orthorhombic TaV$_{4}$W (Cmmm)
functional: PBEsol
volume per atom: 14 Å3/atom

hexagonal Ru$_{3}$Ta (P6$_{3}$/mmc)
functional: LDA
volume per atom: 14 Å3/atom

tetragonal AgMoRu (I4mm)
functional: OFR2
volume per atom: 15 Å3/atom

tetragonal ordered Ta$_{0.5}$Nb$_{2.5}$Co (I4/mmm)
functional: HSE06
volume per atom: 16 Å3/atom

orthorhombic AsBiSr$_{2}$Zn (Cmc2$_{1}$)
functional: r2SCAN
volume per atom: 31 Å3/atom

hcp Ba (P63/mmc), started as Cmcm
functional: PBEsol
volume per atom: 58 Å3/atom
expt.: Ba (Im-3m): volume 63.44 Å³/atom (300 K, diffraction)

tetragonal Cu$_{2}$InPd (P4/mmm)
functional: PBEsol
volume per atom: 14 Å3/atom

ilmenite-type CaO$_{3}$Sn
functional: MACE-MPA-0 (machine-learned potential)
volume per atom: 14 Å3/atom
expt.: volume 13.29 Å³/atom (diffraction)

tetragonal AlCSc$_{2}$Ti (P4/mmm)
functional: r2SCAN
volume per atom: 17 Å3/atom

rhombohedral Br$_{6}$Ga$_{2}$Pb (R3), -4.5% biaxial strain parallel to (0001)
functional: r2SCAN+D3(BJ)
volume per atom: 31 Å3/atom

tetragonal Al$_{3}$Co$_{2}$Ru (P4/mmm)
functional: r2SCAN+rVV10+SOC
volume per atom: 12 Å3/atom

trigonal AsCuSe (P$\bar{3}$m1)
functional: r2SCAN+SOC
volume per atom: 21 Å3/atom
expt.: AsCuSe (Pbcn): volume 21.29 Å³/atom (diffraction)

tetragonal Hf$_{4}$Si$_{4}$TaW$_{3}$ (I$\bar{4}$2m), -0.75% biaxial strain parallel to (001)
functional: HISS
volume per atom: 17 Å3/atom

monoclinic NaO$_{3}$ (P2$_{1}$), ε_[001] = -1%, uniaxial
functional: PBEsol
volume per atom: 13 Å3/atom
expt.: unstrained NaO3 (Imm2): volume 13.33 Å³/atom (diffraction)

monoclinic ordered CaSn$_{0.5}$Ge$_{0.5}$Se$_{2}$ (P2/m)
functional: MS1
volume per atom: 26 Å3/atom

rhombohedral Ca$_{2}$GaPd$_{3}$ (R$\bar{3}$m)
functional: SCAN
volume per atom: 18 Å3/atom

Ag2ZnSiS2Se2 (Fmm2)
functional: HSE06
volume per atom: 23 Å3/atom

Sr2InSi (Amm2)
functional: r2SCAN-L
volume per atom: 32 Å3/atom

cubic NNi$_{3}$Sn (Pm$\bar{3}$m), -3% biaxial strain parallel to (111)
functional: LAK
volume per atom: 12 Å3/atom

monoclinic ordered Ga$_{0.5}$Al$_{0.5}$BN$_{2}$ (Pm), +1.5% biaxial strain parallel to (010)
functional: LDA
volume per atom: 8 Å3/atom

orthorhombic Ge$_{3}$Mg$_{2}$ (Pnnm)
functional: rMS-RPBEl
volume per atom: 21 Å3/atom

rhombohedral S$_{2}$Ta (R$\bar{3}$m), -1.6% biaxial strain parallel to (0001)
functional: LDA
volume per atom: 18 Å3/atom
expt.: unstrained S2Ta (Fmm2): volume 35.06 Å³/atom (diffraction)

monoclinic ordered CsK$_{0.5}$Rb$_{0.5}$AuP (Pm)
functional: r2SCAN
volume per atom: 33 Å3/atom

orthorhombic C$_{4}$LaY (Cmmm)
functional: r2SCAN
volume per atom: 16 Å3/atom